DFT results

r2SCAN+rVV10 gives orthorhombic CsBeI3 in No. 71 a formation energy of -1.15 eV/atom.
r2SCAN gives rhombohedral Ca3WO6 (tricalcium tungstate) in No. 146 (remark: without LO-TO splitting) a highest zone-center phonon of 806 cm-1. Measurements on Ca3WO6 (P21/c) find a highest zone-centre phonon of 811 cm⁻¹ (powder, Raman).
PBEsol gives rhombohedral HfBH in No. 166 (wavelength: 633, thickness: 10) a chroma C* of 7, a share of sunlight that a flat surface absorbs of 44 %, a transmittance of daylight through a film 10 nm thick of 29 %, a width of the hyperbolic range of photon energy of 0.00 eV and a contrast of the reflectance between polarisations at 633 nm of 3 points.
HSE06 predicts that orthorhombic NaScTi2O6 in No. 26 has an electronic permittivity of 4.96, a lowest optical vibration at Γ of 137 cm⁻¹ and a highest vibration at Γ, with the longitudinal shift of 874 cm⁻¹.
r2SCAN gives orthorhombic ZrVO3(PO4) in No. 29 a formation energy of -2.88 eV/atom.
r2SCAN gives monoclinic AgNO3·H2O in No. 5 an electron mass in the lightest direction of 0.72 mₑ, a density-of-states mass of the electrons of 2.42 mₑ, an electrons' distance to the next band at their edge of 0.43 eV, an electrons' least distance to the next band, among the states near their edge of 0.38 eV, a hole mass in the lightest direction of 1.19 mₑ and a density-of-states mass of the holes of 10.83 mₑ.
r2SCAN+rVV10 predicts that BaPb4Se5 in I4/mmm has a density-of-states mass of the electrons of 0.98 mₑ, an electron mass in the lightest direction of 0.19 mₑ, an electron mass in the heaviest direction of 1.89 mₑ, an electrons' distance to the next band at their edge of 0.17 eV, a density-of-states mass of the holes of 0.63 mₑ and a hole mass in the lightest direction of 0.21 mₑ.
r2SCAN+rVV10 predicts that rhombohedral BaGa2As2O7 in No. 148 has a magnetic moment of 0.00 μB/atom.
HSE06 gives defect chalcopyrite cadmium aluminum sulfide in No. 82 a calculated least direct gap of 3.99 eV, a density of 3.05 g/cm³ and an energy above competing phases of -34 meV/atom. Experiment gives it a band gap of 4.2 eV (tetragonal, approximate) and a density of 3.06 g/cm³ (thiogallate).
HSE06 gives rhombohedral CsMgH3 in No. 166 a calculated least direct gap of 4.26 eV.
r2SCAN gives tetragonal MgTa2O6 (magnesium ditantalate) in No. 136 a magnetic moment of 0.00 μB/atom.
r2SCAN predicts that orthorhombic NbSi in No. 63 has a density of 6.55 g/cm³, a cohesive energy of 6.16 eV/atom and a states at Fermi level of 0.512 per eV per atom.
r2SCAN+rVV10 gives rhombohedral PbGeO3 (lead metagermanate) in No. 148 a density-of-states mass of the electrons of 3.14 mₑ, an electron mass in the lightest direction of 0.73 mₑ, an electron mass in the heaviest direction of 1.85 mₑ, an electrons' distance to the next band at their edge of 1.26 eV, a density-of-states mass of the holes of 0.95 mₑ and a hole mass in the lightest direction of 0.74 mₑ.
PBE gives tetragonal Tl2PtTiS4 in No. 140 a density of 6.53 g/cm³, an energy above competing phases of 44 meV/atom and a cohesive energy of 4.11 eV/atom.
r2SCAN+rVV10, for the best-conducting or the mean polarisation gives trigonal SrZr2N3 in No. 164 an energy of the lowest plasmon for the best-conducting or the mean polarisation of 1.78 eV.
r2SCAN gives orthorhombic Ag3VO4 (silver orthovanadate) in No. 31 a density of 6.20 g/cm³, an energy above competing phases of 21 meV/atom and a cohesive energy of 4.32 eV/atom.
HSE06 predicts that Cs2GeCl6 in Fm-3m has a calculated least direct gap of 3.46 eV.
PBEsol, quasi-harmonic to first order gives TmB2C2 in P4/mbm a mean linear thermal expansion from 300 to 1000 K by PBEsol of 7.9 10⁻⁶/K, a mean linear thermal expansion at 300 K by PBEsol of 6.4 10⁻⁶/K, a mean Grüneisen parameter at 300 K by PBEsol of 1.27 and a thermal pressure coefficient at 300 K by PBEsol of 3.13 MPa/K.
r2SCAN predicts that KPtC3Sb in P-3m1 has a volume of 18.2 Å³/atom.
r2SCAN+rVV10 predicts that cubic CsK2P in No. 225 has a formation energy of -0.36 eV/atom.
r2SCAN gives hexagonal YRh5 in No. 191 a highest vibration at Γ, without the longitudinal shift of 272 cm⁻¹ and a lowest optical vibration of -37 cm⁻¹.
r2SCAN predicts that tetragonal NdTiGe in No. 129 has a volume of 22.7 Å³/atom. When it is measured, the volume is 22.06 Å³/atom (diffraction).
r2SCAN, from the optical spectrum predicts that orthorhombic K2Li7Au in No. 38 has a plasma energy of the free electrons of 3.59 eV.
r2SCAN predicts that rhombohedral NaLiMg2Cl6 in No. 146 has a formation energy of -2.10 eV/atom.